DFT results

HfZrIn (P4/nmm, tetragonal), -3.6% biaxial strain in the (110) plane by r²SCAN (remark: without LO-TO splitting) => highest-frequency Γ mode without LO–TO splitting 220 1/cm
SnCSi6 (Cm, monoclinic) by PBEsol => formation energy per atom 0.27 eV per atom
SiC (carborundum) (P42/mnm, tetragonal), -3% uniaxial strain along [100] by vdW-DF3-opt1 => E_strain 9.537 meV atom⁻¹, uniaxial stress σ (positive in tension) -9.063 GPa
MgMoN2 (P63/mmc), +3% biaxial strain in the (0001) plane, other dimensions held by WC => theoretical direct gap Eg,dir 1.511 eV
2H-molybdenum(IV) telluride (P63/mmc, hexagonal), +1.2% shear strain between [11-20] and [0001] by rVV10 => E_strain 0.192 meV atom⁻¹, σ_shear 0.194 GPa
α-TiAu by r2SCAN+SOC => volume per atom 16.7 A^3/atom [experiment: TiAu (Pm-3m): volume 17.23 Å³/atom (diffraction)]
Nb3S2 (I4/mmm, tetragonal) by HSE12s => theoretical Eg 0.00 eV
RbNbO3 (rubidium niobate) (R3m, rhombohedral) by PBEsol => volume per atom 13.4 A^3/atom [experiment: RbNbO3 (P-1): volume 17.24 Å³/atom (diffraction)]
Co2ZrGe2 (I4/mmm, tetragonal), -1.6% biaxial strain in the (110) plane by HSE06 => volume per atom 13.9 A^3/atom
TaV3P2 (I4mm, tetragonal) by RPA@r2SCAN => formation energy per atom -0.76 eV per atom
SrAg5 (F-43m, cubic) by PBEsol => formation energy per atom -0.14 eV per atom
PdNiIn2 (Fm-3m, cubic) by r²SCAN => volume per atom 16.4 A^3/atom
β-Al2TiO5 (Cmcm), -2% uniaxial strain along [001] by vdW-DF3-opt2 => E_strain 3.211 meV atom⁻¹, uniaxial stress σ (positive in tension) -5.042 GPa
Ba4Tl3InAs4 (Cm) by SOGGA (remark: doubtful: it includes the strain energy of another functional's geometry) => formation energy per atom -0.70 eV per atom
V2PtSi2 (Immm, orthorhombic), on the lattice of V2NiSi2 by PET-OMat-S (machine-learned potential) (remark: without LO-TO splitting) => highest-frequency Γ mode without LO–TO splitting 664 1/cm
CaGe4O9 (C2, monoclinic), -0.5% biaxial strain in the (010) plane by LDA => volume per atom 11.6 A^3/atom
TiPdNiSn (F-43m) by PBEsol (remark: without LO-TO splitting) => highest-frequency Γ mode without LO–TO splitting 194 1/cm
BaVNiP2 (I-4m2, tetragonal), +1.6% biaxial strain in the (110) plane, other dimensions held by PBEsol => DOS within ~0.2 eV of EF 0.440 states/eV per atom, spin polarisation in the vicinity of the Fermi level 52.17 %, maximum atom-resolved spin moment 0.897 Bohr magnetons, E_strain 5.486 meV atom⁻¹, average in-plane stress (tensile positive) 2.841 GPa
ZrGe (Cmcm), +1.5% biaxial strain in the (001) plane by HSE12 => theoretical Eg 0.00 eV [experiment: unstrained ZrGe (Pnma): band gap 0 eV (metallic, no gap)]
Ba2PdSe (R-3m, rhombohedral) by PBEsol => lowest optical phonon frequency at Γ (imaginary shown as negative) 65.63 1/cm
HfSn2S6 (P-31m, trigonal), on the lattice of HfTi2S6 by rVV10 (remark: without LO-TO splitting) => highest-frequency Γ mode without LO–TO splitting 354 1/cm
Sc3In3GaN7 (R3m, rhombohedral) by r2SCAN+rVV10 (remark: doubtful: it includes the strain energy of another functional's geometry) => formation energy per atom -0.98 eV per atom
Mg2SeTe (P4/mmm) by r²SCAN => volume per atom 23.5 A^3/atom
ordered Ta1.5Nb1.5Ir (R32, rhombohedral) by r²SCAN (remark: doubtful: the average over energy may be far from the value at the Fermi level itself, and can even change the other way) => DOS within ~0.2 eV of EF 0.459 states/eV per atom
MgYAu2Zn2 (P-3m1, trigonal) by HSE06 => DOS within ~0.2 eV of EF 0.388 states/eV per atom, Voigt–Reuss–Hill shear modulus 29.67 GPa, E_VRH 79.66 GPa, elastic modulus C11 154.9 GPa, elastic modulus C12 89.83 GPa, elastic modulus C13 50.96 GPa
AsSO3F (P21/m) by r²SCAN => theoretical Eg 4.37 eV
In2BaCl2Br2 (C2/m, monoclinic) by r2SCAN+rVV10 => direction-averaged hole mass mh (harmonic mean) 1.094 m₀, Voigt–Reuss–Hill shear modulus 4.65 GPa, E_VRH 12.66 GPa, ν (Hill average) 0.361, aggregate compressional wave velocity VP 2.331 km s⁻¹
antiperovskite Mn3PtN, on the lattice of Mn3CuN by HSE06 => DOS within ~0.2 eV of EF 0.532 states/eV per atom, spin polarisation in the vicinity of the Fermi level -69.96 %, maximum atom-resolved spin moment 3.716 Bohr magnetons
KTlH2Cl4 (I422, tetragonal) by r2SCAN+SOC => volume per atom 24.1 A^3/atom
Mn3Si (Pm-3n) by r2SCAN-L => DOS within ~0.2 eV of EF 1.363 states/eV per atom, spin polarisation in the vicinity of the Fermi level 45.21 %, maximum atom-resolved spin moment 0.978 Bohr magnetons [experiment: Mn3Si (D0_3, Fm-3m): ordered moment 0.19 μB (for Mn, 4.2 K, B/D sites)]
Sn2Si2Ge (R3m) by HSE06 => volume per atom 26.2 A^3/atom
Cs2SF4Cl2 (I4/m), on the lattice of Cs2SeF4Cl2 by PBEsol => lowest optical phonon frequency at Γ (imaginary shown as negative) 25.74 1/cm, mean clamped-ion dielectric constant 2.462, n_avg (long-wavelength limit, mean over directions) 1.569, refractive index difference ne − no 0.187